Calculated properties

Q: What does HSE06 hybrid DFT give for neutral N in an interstitial position (N(i)) in Nb5Mo5Si6 [P1, no. 1] (32 atoms per supercell)?
A: The DOS near E_F (about ±0.4 eV) is 0.440 states/eV per atom.

Q: What does optB88-vdW give for a neutral Sn vacancy in MgCu2SnTe4 [P-42m] (32-atom cell)?
A: The DOS near E_F (about ±0.4 eV) is 0.528 states/eV per atom.

Task: estimate the HISS result for the (100) surface of Ba2UCuO6 [I4/m] (11.4 Å film) (remark: doubtful).
Answer: work function Φ 4.74 eV

Task: estimate the r2SCAN+D3(BJ) result for Mg substituting for Li in Li2VGeO5 [P4/nmm] (25% Mg).
Answer: calculated max. energy gap near E_F 2.224 eV and calculated occupied-unoccupied gap 0.000 eV

Q: What does r2SCAN+D3(BJ) give for the (100) surface of CaRh2GeP [I4mm] (6.0 Å film)?
A: The work function Φ is 3.96 eV.

Q: What does HISS give for a neutral Y vacancy (next to 2 As, 1 P and 3 Te) in Y6As2PTe3 [P-1] (36-atom cell)?
A: The DOS near E_F (about ±0.4 eV) is 0.271 states/eV per atom.

Task: estimate the vdW-DF-C09 result for CaHfIr [P4/nmm, no. 129] (remark: doubtful: it includes the strain energy of another functional's geometry).
Answer: formation energy -0.59 eV/atom

Task: estimate the HSE06 hybrid DFT result for ordered Ba0.5Sr0.25Ca0.25O [P4/mmm, no. 123].
Answer: bulk modulus K 86 GPa

Task: estimate the HISS+SOC result for a (100) slab of AgAlO2 [Pna21, no. 33] (film thickness 8.0 Å).
Answer: calculated VBM–CBM gap 2.89 eV
Measurements on AgAlO2 (Pna21) find an optical gap of 2.8 eV (give or take 0.1, at an unstated temperature, by diffuse reflectance, on a powder).

Q: What does HSEsol give for the (010) surface of Ga2S3 [Cm] (5.5 Å film)?
A: The VBM depth below vacuum is 6.27 eV.

Task: estimate the GGA-PBEsol result for a (0001) slab of Ni3Fe [P63/mmc, no. 194] (film thickness 6.0 Å).
Answer: DOS near E_F (about ±0.2 eV) 1.066 states/eV per atom and largest atomic spin magnetic moment 2.908 μB

Task: estimate the DFT-LDA result for the (010) surface of MnIr2Ni6 [P-1] (8.5 Å film) (remark: not the ground state; doubtful).
Answer: work function Φ 4.97 eV

Task: estimate the optB88-vdW result for a (100) slab of ordered Zr0.75Ti0.25N [I4/mmm, no. 139] (film thickness 6.7 Å).
Answer: work function Φ 2.47 eV

Task: estimate the r2SCAN+rVV10 result for a (100) slab of trirutile Ta2VO6 (film thickness 4.8 Å) (remark: not the ground state).
Answer: E_surf 1.50 J/m2

Task: estimate the HSE06 hybrid DFT result for ordered Sn0.5Ge0.5Se0.25Te0.75 [P-1, no. 2].
Answer: lattice parameter a 4.285 angstrom, cell parameter along the b axis 7.442 angstrom, c 7.499 angstrom, mass per unit volume 6.218 g/cm^3, average nearest-neighbor distance 2.924 angstrom and mean Se–neighbor distance (6 nearest neighbors) 2.994 angstrom

Task: estimate the TASK result for In2CuMnS4 [I-42m, no. 121].
Answer: DOS near E_F (about ±0.4 eV) 0.277 states/eV per atom, DOS spin polarization near E_F -65.36 % and largest atomic spin magnetic moment 4.249 μB

Task: estimate the MS-PBEl result for a neutral Pt vacancy (5-fold site) in Y2Pt3AuGa4 [P-4m2] (30-atom cell).
Answer: DOS near E_F (about ±0.4 eV) 0.525 states/eV per atom

Task: estimate the GW (G0W0 from HSE06) result for Rb4AlIn5 [I4mm].
Answer: calculated VBM–CBM gap 0.53 eV

Q: What does HISS give for a sheet of SnO [Pca21] (1 layer)?
A: The EA is 2.41 eV.
Experiment gives SnO (P4/nmm) an electron affinity of 3.8 eV (printed film about 4 nm thick, UPS).

Task: estimate the MS-B86bl result for Ba3Al2SnO9 [P-3m1, no. 164].
Answer: mean atomic volume 13.0 Å³/atom

Task: estimate the r2SCAN meta-GGA result for TaNb5W4Mo2 [I4mm, no. 107].
Answer: formation energy -0.09 eV/atom

Task: estimate the GGA-PBEsol result for a (010) slab of HgTl2SnI4 [C2/m, no. 12] (film thickness 4.6 Å).
Answer: EA 3.34 eV

Task: estimate the DFT-LDA result for ZnIn2S2Se2 [P1, no. 1].
Answer: calculated max. energy gap near E_F 1.013 eV and calculated occupied-unoccupied gap 1.013 eV

Task: estimate the r2SCAN meta-GGA result for a (100) slab of Zr2Zn3 [Fdd2, no. 43] (film thickness 9.3 Å).
Answer: DOS near E_F (about ±0.2 eV) 1.155 states/eV per atom